Simulation summary

tricalcium divanadate in C2/c, no. 15 by r2SCAN+U -> total magnetic moment per atom 0.00 μB per atom
Sc₇Sb₉S₂₄ in P1, no. 1 by r2SCANh -> atomic volume 23.1 Å3/atom
AuScS₂ in R3̄m, no. 166 by HSE -> formation energy from the elements -1.38 eV/atom
PbYBiZrO₆ in P2/c, no. 13, (010) surface plane by r2SCAN+rVV10 -> surface energy 0.20 J/m^2
mercury(II) selenide in Pnma, no. 62 by r²SCAN -> total magnetic moment per atom 0.00 μB per atom
PdTe2 in Pnma by GGA-PBEsol -> atomic volume 24.3 Å3/atom [experiment: PdTe2 (P-3m1): volume 23.90 Å³/atom (113 K, diffraction)]
strontium dithionate in R3̄m, no. 166 by r²SCAN -> formation energy from the elements -1.81 eV/atom
tin(IV) oxide in Pbcn, no. 60 by HSE -> computed band gap Eg 3.08 eV [experiment: SnO2 (rutile, P42/mnm): band gap 3.6 eV (direct, low temperature)]
CuCrSe2 in R3m by r2SCAN+rVV10 -> incompressibility 87 GPa
caesium perrhenate in F4̄3m, no. 216 by PBE0 -> clamped-ion dielectric permittivity ε(∞) 2.16, lowest optical phonon frequency at Γ -91 cm^-1, highest Γ-point phonon frequency including LO–TO splitting 1033 cm^-1
ordered Ba₀.₁₂₅Sr₀.₈₇₅AcGaTiO₆ in F4̄3m, no. 216 by PBE0 -> formation energy from the elements -3.06 eV/atom
BaMg2Bi2 in P-3m1, temperature: 900, bands: hse06, carriers: holes, doping: 19 by r2SCAN's bands fitted to HSE06's (with spin-orbit coupling) -> bandgap of the input band structure (HSE06 with SOC) 0.44 eV